{"compound": "ordered Ge₀.₄Si₀.₆", "space_group": "No. 44", "system": "-0.5% uniaxial deformation along [001]", "method": "DFT (r2SCAN)", "lattice parameter a [Å]": 3.911, "b-axis lattice constant [Å]": 3.913, "c [Å]": 27.46, "volumetric mass density [g/cc]": 3.627, "mean nearest-neighbour (NN) spacing [Å]": 2.382, "min. Si–1NN distance [Å]": 2.365}
{"compound": "hafnium molybdenum oxide (HfMoO₅)", "space_group": "No. 6", "system": "+1.5% (001) biaxial strain", "method": "HSE06@PBE", "computed energy gap [eV]": 2.04}
{"compound": "Mn3Ag2Cu5", "space_group": "P4/mmm", "method": "DFT-PBEsol", "remark": "doubtful", "volumetric mass density [g/cc]": 8.780}
{"compound": "ordered Ta₀.₅Nb₀.₅N", "space_group": "No. 25", "method": "DFT-PBEsol", "remark": "doubtful: it includes the strain energy of another functional's geometry", "heat of formation [eV atom⁻¹]": -1.34}
{"compound": "intermetallic CuRhAl", "space_group": "No. 47", "method": "SevenNet-0 (machine-learned potential)", "heat of formation [eV atom⁻¹]": -0.32}
{"compound": "titanium molybdenum sulfide (TiMoS₃)", "space_group": "No. 11", "method": "DFT-PBEsol", "density of states within about 0.2 eV of the Fermi energy [states/eV per atom]": 0.340}
{"compound": "TlGaPAs", "space_group": "Pmm2", "system": "+1.5% biaxial strain in the (001) plane, other dimensions held", "method": "DFT-PBE", "strain energy [meV atom⁻¹]": 4.298, "mean in-plane stress σ_∥ (positive = tensile) [GPa]": 1.716}
{"compound": "AlCNi3", "space_group": "Pm-3m", "method": "SCAN", "density of states within about 0.2 eV of the Fermi energy [states/eV per atom]": 0.385}
{"compound": "strontium cerium hydride (SrCeH₆)", "space_group": "No. 166", "system": "sheared by +1.12% between the [0001] and [11̄00] axes", "method": "DFT-PBEsol", "magnetic moment [μ_B/atom]": 0.02}
{"compound": "cubic ScN", "system": "+3% biaxial strain parallel to (001), zero out-of-plane strain", "method": "DFT-PBE", "strain energy [meV atom⁻¹]": 28.18, "mean in-plane stress σ_∥ (positive = tensile) [GPa]": 12.15}
{"compound": "As2SeTe2", "space_group": "C2/m", "method": "PBE+D3(BJ)", "heat of formation [eV atom⁻¹]": 0.00}
{"compound": "austenite (Fe)", "method": "DFT (r2SCAN)", "remark": "not the ground state; doubtful", "mean atomic volume [Å3/atom]": 12.1, "experimental value": "volume = 11.58 Å³/atom (diffraction)"}
{"compound": "Sc2GaN3", "space_group": "I4/mmm", "method": "DFT-PBE", "wavenumber of the lowest-lying optical phonon at the Brillouin zone centre (negative if imaginary) [cm⁻¹]": 49.54}
{"compound": "indium aluminum antimonide (InAl₂Sb₃)", "space_group": "No. 44", "method": "DFT (r2SCAN)", "volumetric mass density [g/cc]": 4.726, "mean nearest-neighbour (NN) spacing [Å]": 2.697, "lattice parameter a [Å]": 4.454, "b-axis lattice constant [Å]": 13.36, "c [Å]": 6.307, "avg. NN distance at the Al site (4 neighbors) [Å]": 2.683}
{"compound": "strontium niobium tungsten oxide (Sr₂NbWO₆)", "space_group": "No. 83", "system": "at 8 GPa", "method": "DFT (LDA)", "density of states within about 0.2 eV of the Fermi energy [states/eV per atom]": 0.221}
{"compound": "gallium aluminum phosphide (GaAl₂P₃)", "space_group": "No. 9", "method": "optB88-vdW", "remark": "doubtful: it includes the strain energy of another functional's geometry", "energy difference ΔE with respect to the Imm2 ordered configuration [meV atom⁻¹]": -0.031}
{"compound": "K2BaSnO4", "space_group": "C2/m", "system": "+1.2% biaxial strain in the (100) plane", "method": "HSE06@PBE", "computed E_g^dir [eV]": 3.320}
{"compound": "MoGeSi", "space_group": "No. 107", "system": "-1.5% uniaxial deformation along [001]", "method": "DFT-PBEsol", "lattice parameter a [Å]": 3.255, "c [Å]": 7.892, "volumetric mass density [g/cc]": 7.810, "mean nearest-neighbour (NN) spacing [Å]": 2.598, "min. Mo–1NN distance [Å]": 2.623, "first-shell Mo bond distance (max.) [Å]": 2.685}
{"compound": "ordered CeTe₀.₅S₀.₅", "space_group": "No. 123", "method": "RPBE+D3", "remark": "doubtful: it includes the strain energy of another functional's geometry", "heat of formation [eV atom⁻¹]": -1.54}
{"compound": "ordered WSe₁.₅Te₀.₅", "system": "two-dimensional crystal", "method": "DFT-PBE", "lattice parameter a [Å]": 3.375, "b-axis lattice constant [Å]": 5.834, "mean nearest-neighbour (NN) spacing [Å]": 2.577, "vertical height h between the lowest and highest atoms [Å]": 3.566, "min. W–1NN distance [Å]": 2.542, "first-shell W bond distance (max.) [Å]": 2.727}
{"compound": "intermetallic MnFeNi₆", "space_group": "No. 123", "method": "DFT (r2SCAN)", "density of states within about 0.2 eV of the Fermi energy [states/eV per atom]": 0.454, "spin polarization near the Fermi level [%]": -38.18, "largest single-site spin moment (m_max) [Bohr magnetons]": 3.670}
{"compound": "lead ruthenium oxide (PbRu₃O₈)", "space_group": "No. 12", "system": "-2% uniaxial deformation along [001]", "method": "DFT-PBEsol", "first-shell O bond distance (max.) [Å]": 2.353, "average lateral strain [%]": 0.904}
{"compound": "SiC", "space_group": "No. 156", "system": "-1.5% (101̄0) biaxial strain", "method": "EDIP (force field)", "strain energy [meV atom⁻¹]": 7.292, "mean in-plane stress σ_∥ (positive = tensile) [GPa]": -7.630}
{"compound": "intermetallic Mg₂Ni₃Ga", "space_group": "No. 166", "system": "+4.5% uniaxial deformation along [11̄00]", "method": "DFT-PBE", "density of states within about 0.2 eV of the Fermi energy [states/eV per atom]": 0.467}
{"compound": "WVN2", "space_group": "P4/mmm", "system": "at 2.5 GPa", "method": "DFT-PBEsol", "mean atomic volume [Å3/atom]": 9.3}
{"compound": "hexagonal ZnS", "system": "starting from the wurtzite structure", "method": "DFT-PBE", "computed E_g^dir [eV]": 2.078, "experimental value": "band gap = 3.91 eV (2H, 2 K, gap at Gamma)"}
{"compound": "ordered CuInS₁.₅Se₀.₅", "space_group": "No. 5", "system": "+1% uniaxial deformation along [010]", "method": "PET-OMAD-S+D3(BJ) (machine-learned potential)", "remark": "without LO-TO splitting", "top zone-centre optical mode [cm⁻¹]": 323}
{"compound": "hafnium titanium vanadium nitride (HfTi₂V₂N₅)", "space_group": "No. 166", "system": "-1.6% uniaxial deformation along [0001]", "method": "DFT (LDA)", "density of states within about 0.2 eV of the Fermi energy [states/eV per atom]": 0.504}
{"compound": "lutetium iron silicide (LuFeSi₂)", "space_group": "No. 62", "method": "DFT-PBE", "magnetic moment [μ_B/atom]": 0.00}
{"compound": "intermetallic SrPb₃", "space_group": "No. 221", "method": "DFT-PBEsol", "wavenumber of the lowest-lying optical phonon at the Brillouin zone centre (negative if imaginary) [cm⁻¹]": 15.32}
{"compound": "cubic RuO₄", "system": "at 1 GPa", "method": "r²SCAN+rVV10", "mean atomic volume [Å3/atom]": 13.5}
{"compound": "ordered Hf₀.₅Zr₀.₅Mo₂", "space_group": "No. 216", "method": "MACE-MPA-0 (machine-learned potential)", "remark": "without LO-TO splitting", "top zone-centre optical mode [cm⁻¹]": 212}